Simulation summary

KMgNiO6I [P312], +3.6% biaxial strain in the (0001) plane, other dimensions held by mBJ → magnetic moment 0.2 Bohr magnetons per atom
VSn3S4Se4 [P-3m1] by LDA → magnetic moment 0.1 Bohr magnetons per atom
rutile VO2 [P42/mnm] by LDA → magnetic moment 0.2 Bohr magnetons per atom
VWN2Se2 [P4/mmm] by PBE → magnetic moment 0.2 Bohr magnetons per atom
VSnSe4, free-standing 2D crystal, -1% uniaxial strain along the shortest lattice vector by PBE → magnetic moment 0.1 Bohr magnetons per atom
CuIn2O4 [Fd-3m] by r²SCAN → magnetic moment 0.1 Bohr magnetons per atom
Fe4Ni [Fmmm], (001) biaxial strain, ε = +2% by PBEsol → magnetic moment 2.0 Bohr magnetons per atom; vs experiment: unstrained Fe0.8Ni0.2 (alloy): saturation moment per atom 2.22 μB
PdNi3 [Cmmm] by PW91 → magnetic moment 0.6 Bohr magnetons per atom; vs experiment: Ni0.75Pd0.25 (alloy, Fm-3m): saturation moment per atom 0.59 μB